At the PBEsol level, tetragonal ScMn₂Al₄ [I4/mmm] shows a lowest optical-branch frequency at the BZ center (negative for an imaginary mode) of 156.6 cm^-1. At the r2SCAN level, hexagonal MoFe₇ [P6̄m2] (remark: doubtful: it relaxed to a cell whose proportions differ from the given one's by over 8%; without LO-TO splitting) shows a top zone-centre optical mode of 313 cm^-1. According to r²SCAN+D4, C24H12B2N4S4 [P-1] (at 1.5 GPa) has a cell volume per atom of 11.1 Å³/atom. Measurements on C24H12B2N4S4 (P-1) at ambient pressure find a volume of 12.53 Å³/atom (173 K, diffraction). At the EAM (force field) level, Fe3Co3Pt2Ni2 [Pm] (remark: doubtful: it relaxed to a cell whose proportions differ from the given one's by over 8%; without LO-TO splitting) shows a top zone-centre optical mode of 318 cm^-1. According to PBEsol, orthorhombic CaPdMn [Imma] (remark: not the ground state; without LO-TO splitting) has a top zone-centre optical mode of 249 cm^-1. According to PBEsol, KBaP [F-43m] (+2.4% biaxial strain in the (110) plane, other dimensions held) has a strain-induced change in total energy of 6.657 meV atom⁻¹ and a mean in-plane stress (negative in compression) of 1.319 GPa. According to rSCAN, orthorhombic SrP₆ [Fddd] has a calculated VBM–CBM gap of 0.00 eV. At the r2SCAN level, trigonal Au₃PdIn₂ [P3m1] shows a mean density of states in a window of roughly ±0.2 eV centred on E_F of 0.297 states/eV per atom. According to LDA, HfNi4Zn2Ge [P4/mmm] (remark: doubtful: it includes the strain energy of another functional's geometry) has an E_f of -0.35 eV atom⁻¹. According to r2SCAN, trigonal NbCr₃Al₂C₂ [P3m1] ((0001)-plane biaxial strain: -1%) has a (0001) out-of-plane strain of 0.680 %. At the BEEF-vdW level, CoRh2Se4 [C2/m] (+1.8% shear strain between [001] and [010]) shows a mean density of states in a window of roughly ±0.2 eV centred on E_F of 0.659 states/eV per atom, a spin polarisation of the electronic states near the Fermi level of -17.69 % and a largest single-site spin moment (m_max) of 0.667 μB. According to r²SCAN+SOC, NbMoAlC [P-3m1] has a mean density of states in a window of roughly ±0.2 eV centred on E_F of 0.368 states/eV per atom.